- wurtzite HgSe: r2SCAN rigidity modulus 13 GPa, Young modulus 37 GPa [lab value: HgSe (F-43m): shear modulus = 14.8 GPa (isotropic average of measured elastic constants)]
- zirconium ruthenium oxide ZrRu₂O₅ [#15]: r2SCAN net magnetization 0.0 μ_B/atom
- scandium indium oxide ScInO₃ [#148]: r2SCAN mass density 5.65 g/cm3, ΔE vs. competing phases 37 meV/atom, cohesive energy per atom 5.81 eV per atom
- strontium nickel hafnium oxide SrNiHf₂O₆ [#12]: r²SCAN+U largest local moment 1.66 μ_B, μ_0M 0.00 T, E(lowest non-FM order) − E(FM) -75 meV per magnetic atom
- Fe5CoGaGe [Pmm2]: r2SCAN atomic volume 12 Å³ per atom
- Th2OsTe [R-3m]: the RPA on the bulk modulus (on r²SCAN's orbitals) bulk modulus in the random-phase approximation 91 GPa
- Mn3GaO6 [Ia-3]: r²SCAN+U atomic volume 10 Å³ per atom
- Sb2 Se5 Si1 [#14]: HSE06+D3 theoretical smallest direct gap 0.82 eV, mass density 5.25 g/cm3
- Ti-Mn-Ru-Al compound TiMnRuAl [#216]: r²SCAN+rVV10 largest local moment 3.06 μ_B, μ_0M 0.00 T, magnitude of the spin polarisation P at the Fermi energy 0.00 %, E(lowest non-FM order) − E(FM) -31 meV per magnetic atom
- Ba2 Cr1 Mn2 O2 P2 [#139]: HSE06 theoretical smallest direct gap 1.49 eV
- Fe-Be-Al compound Fe₉BeAl₁₇ [#107]: PBEsol, quasi-harmonic to first order direction-averaged linear CTE at room temperature from PBEsol 10.2 ppm/K, PBEsol mean coefficient of linear thermal expansion (CLTE) between 300 and 1000 K 11.5 ppm/K, PBEsol Grüneisen parameter γ at room temperature 1.61, α_V B_T (300 K, PBEsol) 4.62 MPa/K
- chromium vanadium oxide CrVO₃ [#155]: r²SCAN+U net magnetization 0.0 μ_B/atom
- yttrium cobalt manganese fluoride YCoMnF₇ [#14]: r²SCAN+U ΔE vs. competing phases 12 meV/atom
- Sc-Ta-Mn compound ScTaMn₄ [#216]: LDA (remark: the magnetic order is undecided) net magnetization 0.3 μ_B/atom
- barium magnesium oxide BaMg₃O₄ [#39]: r2SCAN net magnetization 0.0 μ_B/atom
- CaSn8 [P-3m1]: r2SCAN rigidity modulus 23 GPa, Young modulus 58 GPa
- Be1 C2 N2 S2 [#156]: r²SCAN+rVV10 E_form 0.1 eV per atom
- yttrium niobium carbide YNb₃C₃ [#8]: PBEsol net magnetization 0.0 μ_B/atom
- ScMoO2 [P-1]: r2SCAN atomic volume 12 Å³ per atom
- Cu5TeS4 [P-3m1]: r²SCAN+rVV10 net magnetization 0.0 μ_B/atom
- chromium sulfide Cr₂S₃ [#167]: r2SCAN largest local moment 2.79 μ_B, μ_0M 0.82 T, E(lowest non-FM order) − E(FM) 24 meV per magnetic atom [lab value: Cr2S3 (β, R-3): ordered moment = 1.72 μB (for Cr, 4.2 K, Cr I site)]
- Ni2Cu3Bi3 [P-3]: r²SCAN+rVV10 (remark: the magnetic order is undecided) largest local moment 0.83 μ_B, μ_0M 0.09 T, magnitude of the spin polarisation P at the Fermi energy 28 %, E(lowest non-FM order) − E(FM) 0.0 meV per magnetic atom
- F24 Hg6 In1 Na1 O4 Si4 [#5], (112) face: r2SCAN (remark: perhaps lowered by a distortion) surface energy per unit area 0.4 J/m²
- CuAu3TeSe [R3m]: HSE06+D3 atomic volume 24 Å³ per atom